DFT results

When alpha-Ti (P63/mmc) (-0.5% uniaxial strain along [11-20]) is calculated with r²SCAN, the lattice constant c is 4.640 Å, the ρ_calc is 4.604 g/cc, the average nearest-neighbour interatomic distance is 2.868 Å, the d_min(Ti–first shell) is 2.868 Å, the longest center-to-vertex distance in the Ti coordination polyhedron is 2.936 Å and the mean strain normal to the load axis is 0.150 %. Experiment gives unstrained Ti (α, hcp, P63/mmc) a = 2.95, c = 4.683 Å. Experiment gives unstrained Ti (α, hexagonal, P63/mmc) a density of 4.5 g/cm³.
When Sr2AlNbO6 (I4/m) (-1.2% uniaxial strain along [110]) is calculated with GGA-PBEsol, the lattice constant c is 7.805 Å, the ρ_calc is 5.583 g/cc, the average nearest-neighbour interatomic distance is 2.057 Å, the d_min(Al–first shell) is 1.880 Å, the longest center-to-vertex distance in the Al coordination polyhedron is 1.921 Å and the mean strain normal to the load axis is 0.319 %.
We ran r²SCAN on gamma-KNO3 (-0.5% biaxial strain parallel to (10-10)) and found that its lattice constant c is 8.648 Å, its ρ_calc is 2.263 g/cc, its average nearest-neighbour interatomic distance is 1.564 Å, its d_min(O–first shell) is 1.261 Å, its longest center-to-vertex distance in the O coordination polyhedron is 1.262 Å and its strain perpendicular to the (10-10) plane is 0.400 %. In the lab, unstrained KNO3 (Pnma) shows a density of 2.1 g/cm³ (298 K). In the lab, unstrained KNO3 (R3m) shows a = 5.47, c = 8.992 Å (298 K, diffraction).
When InAlPSb (#160) (+1.2% [1-100] uniaxial strain) is calculated with r²SCAN, the lattice constant c is 41.92 Å, the ρ_calc is 4.430 g/cc, the average nearest-neighbour interatomic distance is 2.541 Å, the d_min(Sb–first shell) is 2.638 Å, the longest center-to-vertex distance in the Sb coordination polyhedron is 2.818 Å and the mean strain normal to the load axis is -0.304 %.